Simulation summary

InGaAsSb (R3m), (11-20) surface, 8.8 Å film
functional: PET-OMAD-S (machine-learned potential)
surface energy γ: 0.36 J m⁻²

monoclinic hafnium dioxide (P2_1/c, monoclinic), neutral missing O atom (4-fold site), 24-atom supercell
functional: mBJ
theoretical E_LUMO − E_HOMO: 2.842 eV

C15 SrAl2
functional: DFT (PBEsol)
DOS near E_F (about ±0.4 eV): 0.505 states/eV per atom

MnCoF4 (Cmm2), neutral Mn vacancy, 24-atom cell
functional: PBE+U
remark: doubtful: the moment doesn't fit the electron count, so bands are partly filled on this k-mesh
cell spin magnetic moment: 3.867 μ_B
largest atomic spin magnetic moment: 4.651 μ_B

ZrTaCN (P3m1, trigonal), neutral missing Ta atom, pure-element reservoirs, 36-atom supercell
functional: DFT (PBE)
defect formation enthalpy ΔH_f: 5.17 eV

intermetallic MgYAg (P31m, trigonal), Y-site Ca, 1 of 9 replaced
functional: r²SCAN+D3(BJ)-ATM
remark: doubtful: it includes the strain energy of another functional's geometry
ΔE_sub: 0.21 eV

hcp Al (P63/mmc), In substituting for Al, 1.39% In
functional: r²SCAN+rVV10
remark: doubtful
DOS near E_F (about ±0.4 eV): 0.460 states/eV per atom

low cristobalite (silicon(IV) oxide), (100) surface, 7.5 Å thin film
functional: DFT (PBE)
surface energy γ: 0.62 J m⁻²
experiment: SiO2 (phase not stated): mean surface energy 0.307 J/m² (silica)

TiHfCN (R3m), (11-20) surface, 4.7 Å film
functional: r2SCAN meta-GGA
surface energy γ: 3.50 J m⁻²

lutetium nickel borocarbide (LuNi2B2C) (I4/mmm, tetragonal), (100) surface, 3.4 Å thin film
functional: r2SCAN meta-GGA
E_vac − E_F: 4.60 eV

GaAl3As4 (gallium aluminum arsenide) (Pm, monoclinic), neutral missing As atom (site 7 of 8), 32-atom supercell
functional: r2SCAN meta-GGA
theoretical largest energy gap near the Fermi level: 0.243 eV
theoretical E_LUMO − E_HOMO: 0.000 eV
experiment: undoped Ga0.25Al0.75As (alloy, F-43m): band gap 2.0 eV (300 K, indirect, Schottky barrier photoresponse)

β-GaSe (P63/mmc), sheet, 3 layers
functional: PBE+D3(BJ)
conduction band minimum below the vacuum level: 4.02 eV
experiment: GaSe (phase not stated): electron affinity 3.35 eV

TiMo3CN3 (P3m1, trigonal), N-site B (site 2 of 6), x_B = 5.56%
functional: r2SCAN meta-GGA
cell parameter a: 2.891 angstrom
c lattice constant: 22.47 angstrom
average distance from the dopant site to its 6 nearest neighbors: 2.172 angstrom
volume change per atom: 0.787 %

rhombohedral barium titanium oxide, neutral O self-interstitial, 35-atom supercell
functional: DFT (PBE)
theoretical largest energy gap near the Fermi level: 2.300 eV
theoretical E_LUMO − E_HOMO: 2.300 eV
experiment: undoped BaTiO3 (tetragonal, P4mm): band gap 3.3 eV

Sc4Y3N7 (scandium yttrium nitride) (C2/m, monoclinic), neutral missing Y atom (site 2 of 2), 42-atom supercell
functional: HSE06 hybrid DFT
remark: doubtful: the moment doesn't fit the electron count, so bands are partly filled on this k-mesh
theoretical largest energy gap near the Fermi level: 1.161 eV
theoretical E_LUMO − E_HOMO: 0.000 eV
cell spin magnetic moment: 1.5 μ_B
largest atomic spin magnetic moment: 0.258 μ_B

orthorhombic TiNiSi
functional: r2SCAN meta-GGA
DOS near E_F (about ±0.4 eV): 0.464 states/eV per atom

Al4PAs2Sb (P-42m, tetragonal), P-site Ge, 1 of 4 replaced
functional: r2SCAN meta-GGA
remark: doubtful
ΔE_sub: 2.06 eV

WMo2ReS8 (tungsten molybdenum rhenium sulfide) (Pmm2, orthorhombic)
functional: TPSS
remark: doubtful: the cell's symmetry or starting geometry may have kept it from a lower structure
DOS near E_F (about ±0.4 eV): 0.234 states/eV per atom

ZrSnS4 (zirconium tin sulfide) (Imma, orthorhombic)
functional: PET-OMAD-S (machine-learned potential)
volume per atom: 22.9 Å^3/atom

breithauptite (nickel monoantimonide) (P6_3/mmc, hexagonal), Sb-site Ge, 1 of 16 replaced
functional: optB88-vdW
DOS near E_F (about ±0.4 eV): 0.542 states/eV per atom

intermetallic CoCu2 (I4/mmm, tetragonal), (110) surface, 8.7 Å thin film
functional: MACE-MPA-0 (machine-learned potential)
surface energy γ: 1.64 J m⁻²

Ba2ZrSnP2Cl2, two-dimensional crystal
functional: SevenNet-l3i5 (machine-learned potential)
remark: doubtful: the cell and its end members may not have kept one structure
mixing enthalpy ΔH_mix with respect to BaSnPCl and BaZrPCl in the same 2D structure: -75.09 meV per atom

Cs6O2ICl (P-6m2, hexagonal), (11-20) surface, 12.2 Å thin film
functional: DFT (PBE)
ionization potential (IP): 2.23 eV

AgP2BiSe6 (R-3, rhombohedral)
functional: PBE0@PBE
remark: doubtful: the k-mesh, or the interpolation on it, may be too coarse
theoretical direct gap E_g,dir: 2.549 eV
experiment: smallest direct gap 1.67 eV (20 K, micro-thermoreflectance)